Calculated properties

In experiments on FeAl (Pm-3m), the ordered moment is 0 μB (for Fe).
Q: What does DFT (PBE) give for CsCl-type iron monoaluminide?
A: The DOS near EF (about ±0.2 eV) is 1.116 states/eV per atom, the average band velocity magnitude at EF is 3.041 10⁵ m/s, the spin polarization ratio near the Fermi energy is -77.22 % and the maximum spin magnetic moment on a single atom is 0.748 Bohr magnetons.

Q: What does DFT (PBE) give for L11 PtAg?
A: The DOS near EF (about ±0.2 eV) is 0.414 states/eV per atom and the average band velocity magnitude at EF is 8.235 10⁵ m/s.

Task: estimate the rev-vdW-DF2 result for a nanosheet of Pt3SSe2Te3 (remark: doubtful).
Answer: DOS near EF (about ±0.2 eV) 0.258 states/eV per atom

Task: estimate the WC result for Sr2RuO2S2 (I4/mmm) (+1.5% biaxial strain in the (110) plane).
Answer: DOS near EF (about ±0.2 eV) 0.499 states/eV per atom, spin polarization ratio near the Fermi energy -41.38 % and maximum spin magnetic moment on a single atom 1.232 Bohr magnetons